formula; symmetry; system; functional; remark; result; observed
Er2AsCl2; P-3m1, trigonal; -; r²SCAN+rVV10; 4f moments left out; net magnetic moment μ 0.0 μB/atom; -
Sn3BaS4(210) surface; P2_1/m, monoclinic; -; HSE06, as a correction to r²SCAN+rVV10; -; "ionization energy (HSE06) 3.91 eV; HSE06 electron affinity 2.83 eV"; -
YBi7Ge6O24; R3; -; r²SCANh; -; calculated bandgap 5.0 eV; -
Ta4Ag2O11; R-3c, rhombohedral; start: r²SCAN; G0W0 from r²SCAN; -; "minimum direct band gap E_g (G0W0 on r2SCAN) 4.37 eV; offset of the smallest direct gap above the band gap in G0W0 starting from r2SCAN 0.07 eV"; band gap = 3.9 eV (powder)
Mg31ReC48; Cm; -; hybrid DFT (HSE06); -; calculated bandgap 1.4 eV; -
Mn2Fe3Al3; Cm; -; DFT (r2SCAN); -; "γ (most stable face and termination) 1.87 J/m²; WF of the most easily formed facet in its most stable termination 4.45 eV"; -
ordered SrZr0.75Ti0.25O3(10-1) surface; P2_1, monoclinic; -; DFT (r2SCAN); -; specific surface energy 1.3 J/m²; -
SnHgCu2TeSe3; Cm, monoclinic; -; hybrid DFT (HSE06); -; calculated bandgap 0.3 eV; -
PbGe3(110) surface; P-4m2, tetragonal; -; r²SCAN+rVV10; -; E_vac − E_F 4.5 eV; -
ordered In0.75Al0.25Sb; P-43m, cubic; -; DD-r²SCANH with spin-orbit coupling; -; bandgap difference (lowest direct − fundamental, DD-r2SCANH) 0.00 eV; -
RhCr7Mn16O32; P-1, triclinic; -; hybrid DFT (HSE06); -; mean atomic volume 11 Å3/atom; -
Fe11Si5; Pm-3m, cubic; -; DFT (r2SCAN); the magnetic order is undecided; net magnetic moment μ 1.0 μB/atom; -
Co16Ru47Ga; Cm; -; DFT (r2SCAN); -; E_f 0.1 eV atom⁻¹; -
CaGe2B2O8; P-1; -; r²SCAN+rVV10; -; calculated bandgap 4.5 eV; -
Al3PdGd2; P6_3/mmc, hexagonal; neutral missing aluminum atom (v_Al); DFT (r2SCAN); -; change in total cell magnetization due to one vacancy 0.38 μ_B; -
Mg4CuIn3; P4/mmm; (103) surface; DFT (r2SCAN); -; specific surface energy 0.6 J/m²; -
V16NiBi15O64; I-4m2, tetragonal; -; DFT (r2SCAN); -; mean atomic volume 14 Å3/atom; -
hexagonal Mn5Si3; P6_3/mcm, hexagonal; -; r²SCAN+rVV10; -; E_f -0.4 eV atom⁻¹; formation enthalpy = -231 kJ/mol, or -0.299 eV/atom (298 K)
zinc-blende BeTe; -; -; r²SCAN+rVV10; -; "crystallographic density D_x 5.03 g/cm3; signed distance to the hull of all other phases (positive above) -460 meV atom⁻¹; atomization energy per atom 3.64 eV atom⁻¹"; density = 5.09 g/cm³ (zincblende, calculated (X-ray) density), cohesive energy = 661 kJ/mol (heats of formation)
Cu4PtCa; Cmmm, orthorhombic; -; DFT (r2SCAN); -; mean atomic volume 15 Å3/atom; -
Ac3P2S(103) surface; Immm, orthorhombic; -; DFT (r2SCAN); -; E_vac − E_F 2.3 eV; -
ordered Cd0.25Zn0.75Te; P-43m, cubic; -; HSE06+D3; -; calculated bandgap 2.1 eV; -
Sn12Pd20La4H; Pm, monoclinic; no spin; DFT (r2SCAN); -; mean atomic volume 20 Å3/atom; -
ordered CdSn0.5Ge0.5As2; I-4, tetragonal; hydrogen interstitial (H_i); the study of a defect (r²SCAN+rVV10, against HSE06's band edges); -; energy of formation of the defect with the Fermi energy at the gap centre, in the growth limit that favours it 1.24 eV; -